Calculated properties

barium cobalt hydride (BaCo2H6) in P6/mmm, hexagonal was studied in HSE12, where its net magnetization equals 0.32 μB per atom.
Cr4SnS8 in F-43m (spins up-up-down-down) was studied in LDA, where its net magnetization equals 0.00 μB per atom.
Within SOGGA, Mn2SbBi in R-3m, rhombohedral is found to have a net magnetization of 1.86 μB per atom.
Within PBEsol, intermetallic HfMnRhFe in P4/nmm, tetragonal is found to have a net magnetization of 1.05 μB per atom.
intermetallic FeCoPd4Ni5 in Cm, monoclinic ((001) biaxial strain, ε = +3%) was studied in HSE06, where its net magnetization equals 1.00 μB per atom.
intermetallic FePd3Au in Cmcm, orthorhombic was studied in HSE06, where its net magnetization equals 0.88 μB per atom.
Within LDA, FeCo2Sn in P4/mmm (+1.6% biaxial strain in the (001) plane, other dimensions held) is found to have a net magnetization of 1.31 μB per atom. In experiments on FeCo2Sn (Fm-3m), the saturation moment per atom is 1.295 μB (film, 5 K, magnetometry).
intermetallic Rh4CoAl5 in P4/mmm, tetragonal was studied in HSE06, where its net magnetization equals 0.11 μB per atom.
Within rev-vdW-DF2, copper molybdenum chloride (Cu2MoCl6) in R-3, rhombohedral ((0001) biaxial strain, ε = +0.75%) is found to have a net magnetization of 0.22 μB per atom.
V2Pt3S4Se6 in P3m1, trigonal ((0001) biaxial strain, ε = -1.5%) was studied in HSE06+D3(BJ), where its net magnetization equals 0.14 μB per atom.
copper iron selenide (CuFe2Se4) in C2/m, monoclinic was studied in r²SCAN+rVV10, where its net magnetization equals 0.79 μB per atom.
intermetallic Mn2Ni5Co in P3m1, trigonal was studied in PBEsol, where its net magnetization equals 0.42 μB per atom.
CoPd2Ni9 in P4/mmm was studied in PBEsol, where its net magnetization equals 0.67 μB per atom.
Within PBEsol, Ba3Fe3Si2TaO14 in P321 (spins 120° order) is found to have a net magnetization of 0.00 μB per atom.
Within r2SCAN, intermetallic Sc6TiV3Ag2 in I4mm, tetragonal (remark: not the ground state; doubtful) is found to have a net magnetization of 0.64 μB per atom.
Within r2SCAN, intermetallic FeIr2Zn in R-3m, rhombohedral (up-up-down-down magnetic structure) is found to have a net magnetization of 0.00 μB per atom.